Calculated properties

CdVO3 (space group I4/mcm) was studied in HSE06, where its largest single-site spin moment (m_max) equals 0.985 μB. Within PET-OMAD-S (machine-learned potential), Nb2CuSb3 (space group P-4m2, No. 115) is found to have a mean atomic volume of 19 Å^3/atom. Zr4TlCdC2 (space group P-6m2) was studied in PBEsol, where its density of electronic states g(E) within roughly 0.2 eV on either side of the Fermi level equals 0.583 states/eV per atom. Within PET-MAD-S 1.6 (machine-learned potential), Ag4CuCl5 (space group R3m) is found to have a mean atomic volume of 25 Å^3/atom. Within LDA, Rh3Cr (space group Pm-3m, No. 221) (spins tetrahedral) (remark: doubtful) is found to have an energy relative to the ferromagnetically initialized state of 78.61 meV per Cr atom. Within HSE06, Pb2ZrSnO6 (space group P4/mmm) is found to have a calculated bandgap of 3.6 eV. Within LDA, SnCa3O5 (space group I4/mcm, No. 140) is found to have a ΔHf of -2.8 eV atom⁻¹. RhIrBaO6 (space group P-31m, No. 162) was studied in r2SCAN, where its ΔHf equals -1.4 eV atom⁻¹. Within HSE06, Mg2Ge (space group Pnma, No. 62) (-1.6% biaxial strain in the (001) plane) is found to have a calculated bandgap of 0.0 eV. When unstrained Mg2Ge (Fm-3m) is measured, the band gap is 0.54 eV (polycrystal). Within LDA, ordered Sn0.4Ge0.6Se0.4Te0.6 (space group C2/m, No. 12) (remark: doubtful: the gap is so narrow that the bands may be crossed or inverted) is found to have a calculated direct band gap of 0.127 eV. antiperovskite La3InN (space group Pm-3m) (+4.5% biaxial strain in the (001) plane) was studied in vdW-DF-cx, where its density of electronic states g(E) within roughly 0.2 eV on either side of the Fermi level equals 0.549 states/eV per atom, its total energy per atom referenced to zero strain equals 46.37 meV per atom and its mean in-plane normal stress in the tension-positive convention equals 5.715 GPa. InBSb2 (space group P3m1, No. 156) was studied in PBEsol, where its density of electronic states g(E) within roughly 0.2 eV on either side of the Fermi level equals 0.301 states/eV per atom. Within rVV10, UCu2Si2 (space group P4/nmm) (remark: doubtful: it includes the strain energy of another functional's geometry) is found to have a ΔHf of -0.2 eV atom⁻¹. Within sX-LDA, O (space group P42/mnm, No. 136) (at 4 GPa) (remark: doubtful: the result may have an error that comes from the set-up or the analysis) is found to have a median ħω of optical transitions of 19.56 eV. Within mBJ, MnCdSe2 (space group Cm, No. 8) (+0.8% biaxial strain in the (001) plane) is found to have a largest single-site spin moment (m_max) of 4.250 μB. Within r2SCAN, CaCoGe (space group P4/nmm) (at 9 GPa) is found to have a mean atomic volume of 17 Å^3/atom. CuPt3Co3 (space group Cm, No. 8) (+4.5% shear strain between [001] and [010]) was studied in HSE06, where its calculated bandgap equals 0.0 eV. WN2 (space group R-3m, No. 166) was studied in PBEsol, where its bulk modulus equals 338 GPa. Cu4Ag2Ni (space group R3m, No. 160) (at 10 GPa) was studied in r2SCAN, where its (V − V0)/V0 equals -5.798 %. Within PBEsol, La6IrO12 (space group R-3) (+1% biaxial strain in the (0001) plane) is found to have a magnetization M of 0.2 μ_B/atom. Within PET-MAD-S 1.6 (machine-learned potential), Bi2Ag2CuFr3 (space group C2/m, No. 12) is found to have a G_Hill of 5.14 GPa, an aggregate Young's modulus Y (VRH) of 14.07 GPa, a ν_VRH of 0.368, a polycrystalline P-wave velocity of 1.845 km s⁻¹, a shear sound speed (polycrystalline) of 0.843 km s⁻¹ and a Debye temperature from elastic wave velocities of 83.27 K. Within PBEsol+DMFT, MoCsSO6 (space group P312, No. 149) is found to have a max. long-lived d moment (PM state) of 0.855 μB and a largest equal-time local magnetic moment of any d shell of 1.653 μB. CsCl-type ZnLu (-2.4% biaxial strain in the (001) plane, other dimensions held) was studied in CHGNet 0.3.0 (machine-learned potential), where its total energy per atom referenced to zero strain equals 9.646 meV per atom and its mean in-plane normal stress in the tension-positive convention equals -3.197 GPa. Ni4Fe (space group I4/m, No. 87) was studied in LDA, where its bulk modulus equals 249 GPa. Within PET-OMat-S (machine-learned potential), NbFeBiSrO6 (space group R3, No. 146) is found to have a mean atomic volume of 14 Å^3/atom. MnFe2 (space group C2/m, No. 12) (+1.5% uniaxial strain along [010]) was studied in PET-OMat-S (machine-learned potential), where its total energy per atom referenced to zero strain equals 0.207 meV per atom and its axial stress under uniaxial loading (tensile positive) equals 0.616 GPa. Within HLE17, Zn3Pt12Cr (space group P4/mmm, No. 123) is found to have a magnetization M of 0.3 μ_B/atom. Within TASK, chalcopyrite-type CuPN2 (+0.8% biaxial strain in the (100) plane) (remark: doubtful) is found to have a hole eff. mass (directional harmonic avg.) of 2.233 mₑ. Within r2SCAN, an isolated sheet of ordered SnSe0.75Te0.25 (+2.25% biaxial strain in its plane) is found to have an electron effective mass of 0.20 mₑ. Within AM05, Cu3PSe4 (space group Pmn21, No. 31) is found to have a ΔHf of 0.0 eV atom⁻¹. Within r2SCAN, C15 NbCr2 (space group Fd-3m) (+2% uniaxial strain along [110], other dimensions held) is found to have an average nearest-neighbor distance ⟨dNN⟩ of 2.583 angstrom, a shortest bond length from Cr to its first coordination sphere of 2.439 angstrom and a distance from Cr to its farthest first-shell neighbor of 2.487 angstrom. Within EAM (force field), Co10MoTa (space group R-3, No. 148) is found to have a mean atomic volume of 12 Å^3/atom.